Simulation summary

Crystal; Space group; Case; Method; Remark; Result; measured
(010)-oriented ordered Ta0.5Nb0.5B surface; Amm2, #38; 6.5 Å thick film; GGA-PBEsol; -; density of states within about 0.2 eV of the Fermi level 0.660 states/eV per atom; -
ScAlN2; C2/m; -; PET-OMAD-S (machine-learned potential); -; volume 10 Å³ per atom; -
In2TeSe; R3m; sheet, 2 layers; PBEsol+D3(BJ); doubtful; ionization potential 5.1 eV; -
NbWS3Se; P3m1, #156; neutral W interstitial (W_i), biaxial ε_∥ = +2% on (0001), 24 atoms/cell; PBE+D3(BJ); doubtful: the cells may differ in a second way, such as a distortion that only some of them made, so their differences needn't come from the stated change; density of states within about 0.4 eV of the Fermi level 0.365 states/eV per atom; -
HfAuGa; P-6m2; (11-20) surface, 8.9 Å film; GGA-PBE; -; density of states within about 0.4 eV of the Fermi level 0.765 states/eV per atom; -
graphite (C); P6_3/mmc, #194; -; rVV10; doubtful: the k-mesh, or the interpolation on it, may be too coarse; volume 9 Å³ per atom; volume 8.82 Å³/atom (diffraction)
(110)-oriented VCo2Si surface; Fm-3m, #225; 8.0 Å thick film; GGA-PBE; -; surface energy 1.9 J/m²; -
(110)-oriented chalcopyrite ZnGeAs2 surface; I-42d, #122; 6.1 Å thick film; PET-OMat-S (machine-learned potential); -; surface energy 0.6 J/m²; -
ordered LuTa0.5Nb0.5O4; P2, #3; neutral Ta on the Lu site (Ta_Lu) (site 1 of 2), 24-atom supercell; GGA-PBE; doubtful; largest spin moment on one atom 0.257 μB; -
ordered Ge0.5Si2.5N4; Pm, #6; neutral Si vacancy (V_Si) (site 1 of 5), 28-atom supercell; GGA-PBEsol; -; "mean outward shift of the defect site's first shell of neighbours 0.103 Å; largest shift of a host atom 0.149 Å"; -
alpha-MoTe2; -; two-dimensional crystal, 2L; GGA-PBEsol; -; electron affinity 3.9 eV; MoTe2 (P63/mmc): electron affinity 4.14 eV (film, 5.6 nm, UPS valence edge combined with the Tauc gap)
(100)-oriented ordered PbSe0.75Te0.25 surface; C2/m, #12; 14.3 Å thick film; GGA-PBEsol; doubtful: the cells may differ in a second way, such as a distortion that only some of them made, so their differences needn't come from the stated change; ionization potential 5.3 eV; -
η-AuSn4; Ccce, #68; -; r²SCAN; -; volume 26 Å³ per atom; AuSn4 (Aea2): volume 24.84 Å³/atom (diffraction)
GaS; P6_3mc, #186; -; optB88-vdW; doubtful: it includes the strain energy of another functional's geometry; formation energy -0.8 eV per atom; GaS (P63/mmc): formation enthalpy -209.3 kJ/mol, or -1.085 eV/atom (298 K)
SnSi2O6; C2, #5; neutral O vacancy (V_O) (site 2 of 3), 36-atom supercell; HSE06@PBE; -; "calculated widest gap near the Fermi level 4.287 eV; calculated gap between filled and empty levels 4.287 eV"; -
(010)-oriented HfFeSi surface; Pnma, #62; 7.9 Å thick film; GGA-PBEsol; doubtful; density of states within about 0.2 eV of the Fermi level 0.954 states/eV per atom; -
InOBr; Pmmn; sheet, 2 layers; rev-vdW-DF2; -; mean electron effective mass 0.28 electron masses; -
NaCdSb; Pnma, #62; neutral Na vacancy (V_Na), 24-atom cell, μ_i = μ_i(pure element); MACE-MPA-0+D3(BJ) (machine-learned potential); -; formation energy 1.4 eV; -
Hf2ZrTiS8; -; sheet; SevenNet-0 (machine-learned potential); -; energy of mixing from Hf3TiS8 and Zr3TiS8 as such sheets 0.483 meV/atom; -
MgO; Fm-3m, #225; neutral Mg vacancy (V_Mg), magnesium-rich, 32 atoms/cell; r²SCAN; -; formation energy 9.3 eV; -
TaMoN2; P63/mmc; -; PET-OMat-S (machine-learned potential); -; "shear modulus (Hill average) 240.8 GPa; Young's modulus (Hill average) 589.6 GPa; elastic constant C11 628.2 GPa; elastic constant C12 218.2 GPa; elastic constant C13 180.3 GPa; elastic constant C33 803.8 GPa"; -
SrNb3C6; R3m, #160; -; GGA-PBEsol; -; density of states within about 0.4 eV of the Fermi level 0.371 states/eV per atom; -
ordered Hg0.5Zn0.5Te; P3m1, #156; -; GGA-PBEsol; -; "lattice constant a 4.435 Å; lattice constant c 7.327 Å; density 6.935 g/cm³; mean distance to the nearest neighbour 2.685 Å; mean distance from Te to its 4 nearest neighbours 2.729 Å"; -
(110)-oriented MnFeNi2 surface; P4/mmm, #123; 7.4 Å thick film; GGA-PBE; -; "density of states within about 0.2 eV of the Fermi level 0.862 states/eV per atom; spin polarisation near the Fermi level -49.99 %; largest spin moment on one atom 3.946 μB"; -
perovskite KNiF3; Pm-3m, #221; Tl atom occupying a K lattice site (Tl_K), site fraction 1/6; GGA-PBEsol; -; substitution energy 2.5 eV; -
OsSe2; Pa-3; (001) surface, 5.9 Å film; GGA-PBEsol; -; electron affinity 4.6 eV; -
Sn3S2O4; -; sheet; GGA-PBEsol; -; electron affinity 4.7 eV; -
Te2GeO6; P21/c; Cl substituting for O (site 2 of 3), 1 in 24; GGA-PBEsol; -; "lattice constant a 5.305 Å; lattice constant b 6.955 Å; lattice constant c 9.014 Å; mean distance from the doped site to its 2 nearest neighbours 2.611 Å; change in volume per atom 3.885 %"; -
LaYTaNbO8; C2, #5; -; GGA-PBEsol; -; "hole mass (harmonic mean over directions) 1.814 m_e; energy of mixing from LaYNb2O8 and LaYTa2O8 in the C2 structure 0.697 meV/atom"; -
(10-10)-oriented L11 NiCu surface; -; 3.6 Å thick film; GGA-PBEsol; -; surface energy 2.3 J/m²; -
ordered Hf0.5Ti0.5Si2; P2/c, #13; -; GGA-PBE; -; shortest distance between two atoms 2.526 Å; -
α-cristobalite-like CO2; P4_12_12, #92; -; HSE06@PBE; -; calculated smallest direct gap 9.185 eV; -